[DFT (LDA)] 3R-molybdenum(IV) selenide (space group R3m, #160), free-standing 2D crystal, 2-layer slab (remark: doubtful): CBM depth below vacuum = 4.2 eV
[DFT-PBEsol] ZrS2 (zirconium(IV) sulfide) (space group P2_1/c, #14), (010) surface, slab thickness = 9.5 Å: CBM depth below vacuum = 3.4 eV
[DFT (LDA)] 3R-molybdenum(IV) sulfide (space group R3m, #160), free-standing 2D crystal, 3-layer slab (remark: doubtful): CBM depth below vacuum = 4.5 eV [lab value: MoS2 (P63/mmc): electron affinity 4 eV]
[DFT-PBEsol] (001)-oriented monoclinic hafnium dioxide surface, slab thickness = 13.2 Å: CBM depth below vacuum = 3.4 eV [lab value: HfO2 (phase not stated): electron affinity 2.7 eV]
[DFT-PBEsol] (11-20)-oriented CdHgSSe surface (space group R3m, #160), slab thickness = 8.5 Å: CBM depth below vacuum = 4.6 eV
[r2SCAN+D3(BJ)] β-indium(II) selenide (space group P6_3/mmc, #194), free-standing 2D crystal, 1-layer-thick film: CBM depth below vacuum = 4.2 eV [lab value: InSe (layered, R3m): electron affinity 4.45 eV (few layers)]
[HSE06@PBE] (0001)-oriented alpha-gallia surface, slab thickness = 6.7 Å: CBM depth below vacuum = 3.5 eV [lab value: Ga2O3 (β): electron affinity 4 eV (bulk)]
[PBE+D3(BJ)] 2H-CdI2 (space group P-3m1), sheet, 2 layers: CBM depth below vacuum = 3.9 eV
[HSE06@PBE] (001)-oriented baddeleyite-type TaNO surface, slab thickness = 7.7 Å: CBM depth below vacuum = 4.4 eV
[DFT-PBEsol] (100)-oriented SnSiO4 surface (space group Pmn2_1, #31), slab thickness = 5.9 Å: CBM depth below vacuum = 6.1 eV
[DFT-PBE] (11-20)-oriented PbCdTe2 surface (space group R-3m, #166), slab thickness = 4.5 Å: CBM depth below vacuum = 3.9 eV
[DFT-PBE] CuInSe2 (copper indium selenide) (space group Pmn2_1, #31), (100) surface, slab thickness = 6.2 Å: CBM depth below vacuum = 4.4 eV [lab value: CuInSe2 (I-42d): electron affinity 4.58 eV]